First-principles data

Mg2ZnCdPt2O8 in Imm2 (-1% uniaxial strain along [010]) was studied in r²SCAN (remark: without LO-TO splitting), where its highest-frequency Γ mode without LO–TO splitting equals 690 cm^-1.
Zr$_{2}$PtNiGe$_{2}$ (zirconium platinum nickel germanide) in P$\bar{4}$m2, No. 115 was studied in r²SCAN (remark: without LO-TO splitting), where its highest-frequency Γ mode without LO–TO splitting equals 248 cm^-1.
intermetallic SrCa$_{3}$Pb$_{6}$Ga$_{2}$ in R3m, No. 160 was studied in r²SCAN (remark: without LO-TO splitting), where its highest-frequency Γ mode without LO–TO splitting equals 152 cm^-1.
Within CHGNet 0.3.0 (machine-learned potential), Sr2CuZnO4 in P4/mmm (+2% biaxial strain in the (001) plane, other dimensions held) (remark: without LO-TO splitting) is found to have a highest-frequency Γ mode without LO–TO splitting of 627 cm^-1.
TiGe (titanium germanide) in Pnma, No. 62 was studied in HSE06 (remark: without LO-TO splitting), where its highest-frequency Γ mode without LO–TO splitting equals 314 cm^-1.
WZr$_{3}$C$_{4}$ (tungsten zirconium carbide) in Amm2, No. 38 was studied in HSE06 (remark: without LO-TO splitting), where its highest-frequency Γ mode without LO–TO splitting equals 753 cm^-1.
GeVAsO$_{6}$ in P312, No. 149 was studied in r²SCAN (remark: without LO-TO splitting), where its highest-frequency Γ mode without LO–TO splitting equals 704 cm^-1.
InGaSe$_{2}$ (indium gallium selenide) in P3m1, No. 156 (at 2 GPa) was studied in LDA (remark: without LO-TO splitting), where its highest-frequency Γ mode without LO–TO splitting equals 282 cm^-1.
Within PBEsol, Ge$_{3}$Se$_{2}$Te in P2$_{1}$/m, No. 11 (remark: doubtful: the cell's symmetry or starting geometry may have kept it from a lower structure; without LO-TO splitting) is found to have a highest-frequency Γ mode without LO–TO splitting of 180 cm^-1.
CaF$_{2}$ (calcium fluoride) in Fm$\bar{3}$m, No. 225 (+1% (110) biaxial strain) was studied in r²SCAN (remark: without LO-TO splitting), where its highest-frequency Γ mode without LO–TO splitting equals 326 cm^-1. Measurements on unstrained CaF2 (fluorite, Fm-3m) find a highest zone-centre phonon of 320 cm⁻¹ (Raman spectroscopy).
Within PBEsol, ZrO$_{2}$ (zirconium oxide) in P4$_{2}$/nmc, No. 137 (under uniaxial strain of -2% in the [001] direction) (remark: without LO-TO splitting) is found to have a highest-frequency Γ mode without LO–TO splitting of 664 cm^-1. When unstrained ZrO2 (tetragonal, P42/nmc) is measured, the highest zone-centre phonon is 648 cm⁻¹ (powder, Raman spectroscopy).
Within PET-MAD-S 1.6 (machine-learned potential), Ca$_{2}$RuIrGaSi in Pmm2, No. 25 (+2.25% [010]/[100] shear strain) (remark: without LO-TO splitting) is found to have a highest-frequency Γ mode without LO–TO splitting of 364 cm^-1.
Y$_{3}$CuO$_{6}$ (yttrium copper oxide) in P$\bar{1}$, No. 2 was studied in MACE-MPA-0 (machine-learned potential) (remark: without LO-TO splitting), where its highest-frequency Γ mode without LO–TO splitting equals 597 cm^-1.
intermetallic ZrAgAl in P$\bar{6}$m2, No. 187 was studied in PBEsol (remark: without LO-TO splitting), where its highest-frequency Γ mode without LO–TO splitting equals 313 cm^-1.
Within r²SCAN, Ca$_{2}$O$_{2}$Cl$_{3}$ in C2/m, No. 12 (remark: without LO-TO splitting) is found to have a highest-frequency Γ mode without LO–TO splitting of 1159 cm^-1.
Within PBEsol, GaAl$_{2}$BN$_{4}$ in I$\bar{4}$2m, No. 121 (remark: without LO-TO splitting) is found to have a highest-frequency Γ mode without LO–TO splitting of 809 cm^-1.